Simulation summary

We ran HSE06@PBE on ordered In$_{0.5}$Al$_{0.5}$N (No. 156) (-1% [0001] uniaxial strain) and found that its calculated smallest direct gap is 2.000 eV. In the lab, In0.5Al0.5N (alloy, wurtzite, P63mc) shows an optical gap of 2.56 eV (film, sputtered on sapphire, degenerate n-type 10^20-10^21 cm-3, Burstein-Moss shifted).
We ran DFT-LDA on AlIn$_5$P$_6$ (No. 115) (at p = 6 GPa) and found that its calculated smallest direct gap is 1.064 eV.
We ran PBE0@PBE on WO$_3$ (No. 129) (under biaxial strain of -1% in the (100) plane) and found that its calculated smallest direct gap is 2.831 eV. Measurements on unstrained WO3 (P21/c) find a smallest direct gap of 3.5 eV (direct optical gap, photoelectrochemical).
We ran GGA-PBE on ZrHf$_2$O$_6$ (No. 71) and found that its calculated smallest direct gap is 3.629 eV.
We ran GW (G0W0@PBEsol) on ordered GaP$_{0.25}$As$_{0.75}$ (No. 38) and found that its calculated smallest direct gap is 1.147 eV. In the lab, GaP0.25As0.75 (alloy, F-43m) shows a band gap of 1.72 eV (film, photoluminescence).
We ran HSE06@PBE on sphalerite (ZnS) (-2% [111] uniaxial strain) and found that its calculated smallest direct gap is 3.342 eV. Measurements on unstrained ZnS (β, F-43m) find a band gap of 3.6 eV (0 K).
We ran optB88-vdW on WHfLi$_2$O$_6$ (No. 146) (using the Li$_2$TiWO$_6$ cell parameters) and found that its calculated smallest direct gap is 3.280 eV.
We ran HSE06@PBE on MoSSe (P-6m2) (+1% biaxial strain in the (0001) plane) and found that its calculated smallest direct gap is 1.346 eV.
We ran HSE06@PBE on Ta$_2$AgKO$_6$ (No. 155) and found that its calculated smallest direct gap is 4.030 eV.
When ordered K$_{0.5}$Na$_{0.5}$MgAs (No. 99) (under biaxial strain of +1.5% in the (100) plane) is calculated with HSE03, the calculated smallest direct gap is 1.403 eV.
We ran HSE on ordered Sn$_{0.5}$Ge$_{0.25}$Si$_{0.25}$ (No. 115) (remark: doubtful: the step to a band edge, which was taken from another method's bands, may not hold here) and found that its calculated smallest direct gap is 0.671 eV.
We ran GGA-PBEsol on K2ClBr (R-3m) (on the lattice of Tl2ClBr) and found that its calculated smallest direct gap is 4.453 eV.